ordered TiSi0.5Ge0.5 (Pmmm, no. 47)
functional: DFT (PBE)
electronic density of states near the Fermi level (within about 0.4 eV): 0.658 states/eV per atom

W2GeSi3 (P4mm), (110) surface, 4.6 Å film
functional: DFT (r2SCAN)
remark: doubtful
electronic density of states near the Fermi level (within about 0.2 eV): 0.695 states/eV per atom

TaTlS3 (Pnma, no. 62), (010)-oriented surface, d_slab = 5.2 Å
functional: DFT (r2SCAN)
CBM depth below vacuum: 4.93 eV

Mo3WSSe7 (Cm, no. 8), 2D sheet, 2L
functional: DFT (PBE)
remark: doubtful
ionisation energy: 5.24 eV

wurtzite zinc selenide
functional: PBE+D3(BJ)
mean atomic volume: 23.3 Å3/atom
measured: volume 22.39 Å³/atom (diffraction)

AlGa2In2P4As (Cm, no. 8)
functional: MS2
remark: doubtful: it includes the strain energy of another functional's geometry
ΔE_f: -0.38 eV/atom

Lu2O3 (lutetia), slab cut parallel to the (0001) plane, thickness ≈ 12 Å, Se substituted for the outermost O
functional: DFT (LDA)
CBM depth below vacuum: 5.12 eV

NaLaO2 (sodium lanthanum oxide), slab cut parallel to the (110) plane, thickness ≈ 8 Å, Lu substituted for the outermost La
functional: HSE06@PBE
calculated E_g: 3.55 eV

Mg2SiGeO6 (Cm, no. 8)
functional: rigid-ion Morse (force field)
mean atomic volume: 10.7 Å3/atom

orthorhombic platinum silicide (Pnma, no. 62), (010)-oriented surface, d_slab = 9.0 Å
functional: DFT (PBEsol)
surface energy σ: 1.71 J m-2

MnVO4 (Pmn21), (100) surface, 7.2 Å film
functional: DFT (PBE)
WF: 5.71 eV

B2NP (P3m1), (11-20) surface, 5.8 Å film
functional: DFT (r2SCAN)
calculated E_g: 1.10 eV